Simulation summary

When Sn2WMoS8 (Pmm2) ((100) biaxial strain, ε = -3%) is calculated with rVV10, the lattice constant a is 3.475 Å, the lattice constant b is 11.38 Å, the lattice constant c is 6.274 Å, the density is 5.179 g/cm³, the mean distance to the nearest neighbour is 2.468 Å and the shortest distance from Sn to its first shell of neighbours is 2.676 Å.
When IrPt3GeSi3 (Pm) is calculated with r2SCAN (remark: doubtful: it includes the strain energy of another functional's geometry), the energy of formation is -0.67 eV per atom.
We ran LDA on ordered Mg0.5Zn0.5O (Fd-3m) (remark: doubtful: it includes the strain energy of another functional's geometry) and found that its energy relative to the R-3m order is 0.371 meV/atom.
When ordered Al1.5Ga0.5O3 (R3) ((0001) biaxial strain, ε = +2%) is calculated with HSE06@PBE, the calculated band gap is 6.12 eV. In experiments on Al1.5Ga0.5O3 (alloy, R-3c), the band gap is 7.88 eV (film, XPS energy-loss onset).
We ran PBE on NaScSTe (P2_1/m) (Pm ordering, 56% unlike pairs) and found that its volume is 24.8 Å³ per atom.
We ran PBEsol on CsSrGa4H4 (P2/m) and found that its energy of formation is -0.28 eV per atom.
When Fe (Fm-3m) is calculated with PBE (remark: doubtful), the volume is 10.3 Å³ per atom. In the lab, Fe (Im-3m) shows a volume of 11.77 Å³/atom (300 K, diffraction).
We ran rev-vdW-DF2 on AgAu3O8 (Amm2) and found that its volume is 13.3 Å³ per atom.